First-principles data

r2SCAN predicts that TaAl$_{8}$ in I4/mmm, No. 139 has a volume of 16.0 A^3/atom.
r2SCAN+D3(BJ) gives Sb$_{3}$S$_{3}$O$_{2}$ in I4/mmm, No. 139 (-4.5% equibiaxial strain in (001)) a volume of 17.8 A^3/atom.
PBEsol predicts that Ta$_{2}$PtNiCu$_{2}$Al$_{2}$ in P$\bar{4}$m2, No. 115 has a volume of 14.1 A^3/atom.
r2SCAN predicts that wolframite-type MnMoO4 in P2/c (-2.25% biaxial strain in the (001) plane) has a volume of 10.9 A^3/atom. In experiments on unstrained MnMoO4 (C2/m), the volume is 14.23 Å³/atom (diffraction).